DFT results

With PET-OMat-S (machine-learned potential), we obtain for LiAgRuH6 (space group P-6m2) a lowest zone-center optical phonon frequency (negative if imaginary) of -293.0 1/cm. Calculations on CoGaGe (space group F-43m) with PET-OMat-S (machine-learned potential) yield a lowest zone-center optical phonon frequency (negative if imaginary) of 174.5 1/cm. Calculations on SrCaZnTeO6 (space group Cm) with r²SCAN yield a lowest zone-center optical phonon frequency (negative if imaginary) of 31.38 1/cm, a mean electronic dielectric constant ε_∞ of 3.905 and an orientationally averaged refractive index in the long-wavelength limit of 1.976. Calculations on FeNi2Te4 (space group C2/m) (at 7.5 GPa) with PET-OMat-S (machine-learned potential) yield a lowest zone-center optical phonon frequency (negative if imaginary) of 60.52 1/cm. Calculations on YCu4Zn2 (space group I4/mmm) with HSE yield a lowest zone-center optical phonon frequency (negative if imaginary) of 97.54 1/cm. Calculations on Y3Sc2InN6 (space group Cmmm) with PET-OMAD-S (machine-learned potential) yield a lowest zone-center optical phonon frequency (negative if imaginary) of -43.63 1/cm. Calculations on WSi (space group P213) (on the lattice of CrSi) with MACE-MPA-0 (machine-learned potential) yield a lowest zone-center optical phonon frequency (negative if imaginary) of 108.9 1/cm. With r²SCAN, we obtain for AuCuGa2Se4 (space group I-4) a lowest zone-center optical phonon frequency (negative if imaginary) of 17.49 1/cm. With HSE, we obtain for MgZrRu4 (space group F-43m) a lowest zone-center optical phonon frequency (negative if imaginary) of 32.84 1/cm. With GGA-PBEsol, we obtain for VWRhNi (space group Pmmm) a lowest zone-center optical phonon frequency (negative if imaginary) of 140.2 1/cm. Calculations on Mg3BN3 (space group P63/mmc) (at 8 GPa) with GGA-PBEsol yield a lowest zone-center optical phonon frequency (negative if imaginary) of 31.90 1/cm. With vdW-DF2, we obtain for CsHSe (space group I4mm) a lowest zone-center optical phonon frequency (negative if imaginary) of 67.12 1/cm. With GGA-PBEsol, we obtain for RuIn3 (space group P42/mnm) (+2% biaxial strain in the (110) plane, other dimensions held) a lowest zone-center optical phonon frequency (negative if imaginary) of 45.17 1/cm. Calculations on KRbCdZn2Se4 (space group Cm) with r²SCAN yield a lowest zone-center optical phonon frequency (negative if imaginary) of 34.63 1/cm, a mean electronic dielectric constant ε_∞ of 5.055 and an orientationally averaged refractive index in the long-wavelength limit of 2.248. Calculations on RbBrF2 (space group R-3m) (-2.25% biaxial strain in the (0001) plane) with HISS yield a lowest zone-center optical phonon frequency (negative if imaginary) of 76.66 1/cm. Calculations on CoPt4Ni (space group P4/mmm) (+0.75% uniaxial strain along [100]) with r²SCAN yield a lowest zone-center optical phonon frequency (negative if imaginary) of 60.80 1/cm. Calculations on MnGa12 (space group Im-3) with r²SCAN (remark: doubtful) yield a lowest zone-center optical phonon frequency (negative if imaginary) of 54.14 1/cm. With DFT-LDA, we obtain for CaGe (space group Cmcm) (on the lattice of CaSn) a lowest zone-center optical phonon frequency (negative if imaginary) of 78.49 1/cm. With r²SCAN, we obtain for Ti3Si4C7 (space group R3m) (-1% biaxial strain in the (10-10) plane) a lowest zone-center optical phonon frequency (negative if imaginary) of 45.80 1/cm, a mean electronic dielectric constant ε_∞ of 11.05 and an orientationally averaged refractive index in the long-wavelength limit of 3.324. Calculations on GaAl3As2Sb2 (space group P3m1) with PBEsol+D3(BJ) yield a lowest zone-center optical phonon frequency (negative if imaginary) of 39.91 1/cm. Calculations on Fr2Ga2Sb2O (space group C2/m) with r2SCAN+D3(BJ) yield a lowest zone-center optical phonon frequency (negative if imaginary) of 38.50 1/cm. With r²SCAN, we obtain for MgSiN2 (space group R3m) a lowest zone-center optical phonon frequency (negative if imaginary) of 214.9 1/cm, an average κ_L at 300 K of 65.79 W m-1 K-1, a κ_L (⊥ c, 300 K) of 75.94 W m-1 K-1, a lattice thermal conductivity parallel to c (300 K) of 45.49 W m-1 K-1 and a Tr(κ_L)/3 at 300 K with zero isotopic mass variance of 70.66 W m-1 K-1. In experiments on MgSiN2 (Pna21), the thermal conductivity is 23 W/(m K) (ceramic, 300 K) and the thermal conductivity is 23 W/(m K) (polycrystal, 300 K). With GGA-PBEsol, we obtain for Si5C (space group P3m1) (at 2 GPa) a lowest zone-center optical phonon frequency (negative if imaginary) of 92.27 1/cm. Calculations on Al4P3Sb (space group Amm2) with r²SCAN yield a lowest zone-center optical phonon frequency (negative if imaginary) of 69.41 1/cm. With HSE, we obtain for Ir2Cu2Pt (space group C2/m) a lowest zone-center optical phonon frequency (negative if imaginary) of 44.09 1/cm. With GGA-PBEsol, we obtain for NbZrCN (space group Pmm2) a lowest zone-center optical phonon frequency (negative if imaginary) of 167.5 1/cm, a λ_ep of 0.308 and an electron MFP at 300 K of 10.68 nm. With GGA-PBEsol, we obtain for ZnSnP2 (space group P-4m2) (+1.6% biaxial strain in the (001) plane) a lowest zone-center optical phonon frequency (negative if imaginary) of 79.88 1/cm, an average κ_L at 300 K of 44.12 W m-1 K-1, a κ_L (⊥ c, 300 K) of 46.30 W m-1 K-1, a lattice thermal conductivity parallel to c (300 K) of 39.75 W m-1 K-1 and a Tr(κ_L)/3 at 300 K with zero isotopic mass variance of 52.27 W m-1 K-1. In the lab, unstrained ZnSnP2 (I-42d) shows a thermal conductivity of 4.2 W/(m K) (polycrystal, 300 K, flash thermal diffusivity). Calculations on rhombohedral double perovskite Ba2BiTaO6 (at 10 GPa) with GGA-PBEsol yield a lowest zone-center optical phonon frequency (negative if imaginary) of 34.77 1/cm, a mean electronic dielectric constant ε_∞ of 5.726, an orientationally averaged refractive index in the long-wavelength limit of 2.393 and an optical anisotropy Δn (n_e − n_o) of -0.032. With HSE, we obtain for Ba2Sn (space group I4/mmm) (remark: doubtful: it relaxed to a cell whose proportions differ from the given one's by over 8%) a lowest zone-center optical phonon frequency (negative if imaginary) of 56.19 1/cm. Calculations on BiSbSe2Te (space group P21/m) with rVV10 yield a lowest zone-center optical phonon frequency (negative if imaginary) of 36.96 1/cm. Calculations on rhombohedral KNbO3 (space group R3m) (+2% biaxial strain in the (0001) plane) with GGA-PBEsol yield a lowest zone-center optical phonon frequency (negative if imaginary) of 157.6 1/cm, a mean electronic dielectric constant ε_∞ of 5.310, an orientationally averaged refractive index in the long-wavelength limit of 2.304 and an optical anisotropy Δn (n_e − n_o) of -0.139. In the lab, unstrained KNbO3 (Amm2) shows an electronic permittivity of 4.69 and a refractive index of 2.3. In the lab, unstrained KNbO3 (orthorhombic, Amm2) shows a size of the birefringence of 0.1323 (single crystal, at 1064 nm). With GGA-PBEsol, we obtain for MgCdS2 (space group R-3m) a lowest zone-center optical phonon frequency (negative if imaginary) of 65.72 1/cm.